Ba2Sc4HfZrO12 (space group Pm), at 16 GPa; HSE; calculated electronic band gap 5.2 eV
ilmenite-type lithium niobate (space group #148); r²SCAN0; calculated electronic band gap 6.6 eV; vs experiment: LiNbO3 (R3c): optical gap = 3.91 eV (UV absorption edge at an absorption coefficient of 20 cm-1)
GaSe$_2$Tl (space group #166); GGA-PBEsol; mass density 7.615 g/cm^3; mean NN distance 2.764 Å; lattice parameter a 3.807 Å; c-axis lattice parameter 22.51 Å; ⟨d$_{NN}$⟩ (Ga site, 6-fold coordination) 2.617 Å; vs experiment: GaSe2Tl (C2/c): density = 6.4 g/cm³
CaCu5-type Co$_5$La, +1.2% (11-20) biaxial strain; GGA-PBEsol; electronic density of states near the Fermi level (within about 0.2 eV) 1.557 states/eV per atom; spin polarisation of the electronic states near the Fermi level -79.67 %; maximum local spin moment 1.461 μ_B; E$_{strain}$ 1.548 meV per atom; average in-plane stress (tensile positive) 1.815 GPa; vs experiment: unstrained Co5La (P6/mmm): ordered moment = 1.6 μB (for Co, 293 K, time-of-flight neutron powder diffraction)
CGaGeNb (space group #160); LDA (remark: doubtful: it includes the strain energy of another functional's geometry); formation energy 0.3 eV atom⁻¹
bismuth oxyselenide (Bi$_2$O$_2$Se) (space group #139), +1.6% (001) biaxial strain; GGA-PBEsol; lowest optical phonon frequency at Γ (imaginary shown as negative) 27.95 1/cm
SrPb2Zr2Nb2O12 (space group R-3m), on the lattice of Ba2SrZr2Nb2O12; GGA-PBE; electron band mass 0.55 m_0
stannite-type copper manganese tin selenide; RPBE (remark: doubtful: it includes the strain energy of another functional's geometry); formation energy -0.3 eV atom⁻¹
gallium (Ga) (space group #64); SevenNet-0 (machine-learned potential) (remark: doubtful: it relaxed to a cell whose proportions differ from the given one's by over 8%); lowest optical phonon frequency at Γ (imaginary shown as negative) 56.23 1/cm
W2Se3Te (space group P3m1), at 4 GPa; LDA; calculated minimum vertical band gap 1.253 eV
rutile HfO2 (space group P42/mnm), +3% biaxial strain in the (001) plane, other dimensions held; PET-OMat-S (machine-learned potential); E$_{strain}$ 29.29 meV per atom; average in-plane stress (tensile positive) 11.40 GPa
BiCr$_2$O$_6$P (space group #146); PET-OMat-S (machine-learned potential) (remark: not the ground state); elastic stiffness constant C$_{44}$ 13.90 GPa
InB2N2Sb (space group P3m1), at 1.5 GPa; r²SCAN+D3(BJ); electronic density of states near the Fermi level (within about 0.2 eV) 0.122 states/eV per atom
BaSrPb2O6 (space group P4/mmm); SevenNet-0 (machine-learned potential); polycrystalline shear modulus in the Voigt-Reuss-Hill approximation 41.98 GPa; Young's modulus (Voigt–Reuss–Hill average) 110.6 GPa; elastic stiffness constant C$_{11}$ 211.4 GPa; elastic stiffness constant C$_{12}$ 45.49 GPa; elastic stiffness constant C$_{13}$ 44.52 GPa; elastic stiffness constant C$_{33}$ 213.7 GPa
silver(II) oxide (AgO) (space group #131), +1.5% (001) biaxial strain; GGA-PBE; atomic volume 15 Å³/atom; vs experiment: unstrained AgO (C2/c): volume = 13.33 Å³/atom (diffraction)
Al$_4$AsP$_2$Sb (space group #25), uniaxial strain ε = +0.5% along [100]; GFN1-xTB (tight binding); E$_{strain}$ 0.153 meV per atom; tension-positive uniaxial stress 0.438 GPa
Ba$_2$O$_6$PbTi (space group #225); GGA-PBEsol (remark: doubtful); m$_h$* (harmonic average over directions) 1.095 m_0
CoRh (space group P-6m2); GGA-PBEsol; formation energy 0.1 eV atom⁻¹
GeHgNP (space group #187), constrained to the HgSiNP lattice; LDA; electronic density of states near the Fermi level (within about 0.2 eV) 0.932 states/eV per atom
BaSrHf2O6 (space group P4/mmm); GGA-PBE; atomic volume 14 Å³/atom
TlSbGe2N4 (space group I-4); GGA-PBEsol; mass density 7.487 g/cm^3; mean NN distance 2.028 Å; lattice parameter a 5.315 Å; c-axis lattice parameter 8.281 Å; ⟨d$_{NN}$⟩ (Sb site, 4-fold coordination) 2.412 Å
MgMo$_2$Nb (space group #10); PET-MAD-S 1.6 (machine-learned potential); incompressibility 167 GPa
hexagonal TiReSe4 (space group P-6m2), P = 1 GPa; PBE+D3(BJ) (remark: doubtful); total magnetic moment per atom 0.0 μB/atom
NRuW (space group #129), uniaxial strain ε = -1.2% along [100]; PET-OMat-S (machine-learned potential); E$_{strain}$ 2.813 meV per atom; tension-positive uniaxial stress -6.562 GPa